Computed values

FeCu₂ (Fmmm), -0.75% (001) biaxial strain by EAM (force field) (remark: not the ground state) -> average volume per atom 11.9 Å^3/atom
InSb (Cmcm) by PBEsol -> average volume per atom 27.0 Å^3/atom; vs experiment: InSb (F-43m): volume 34.12 Å³/atom (diffraction)
Au₆In₅Bi (R32), +4.5% strain applied along the [1-100] axis by PET-OMAD-S (machine-learned potential) -> average volume per atom 22.5 Å^3/atom
RhPdNi₂Ge₂ (P4mm), +1.5% strain applied along the [100] axis by MACE-MPA-0 (machine-learned potential) -> average volume per atom 13.6 Å^3/atom
Sn₈GePb₇ (P-4) by r²SCAN -> average volume per atom 37.4 Å^3/atom
Ta₂FeSi₂ (P4/mbm), external pressure of 6 GPa by PET-OMat-S (machine-learned potential) -> average volume per atom 13.9 Å^3/atom
Sc₃AlN₄ (P2/m) by r²SCAN -> average volume per atom 10.7 Å^3/atom
PbSnSTe (P4/mmm) by r²SCAN -> average volume per atom 29.8 Å^3/atom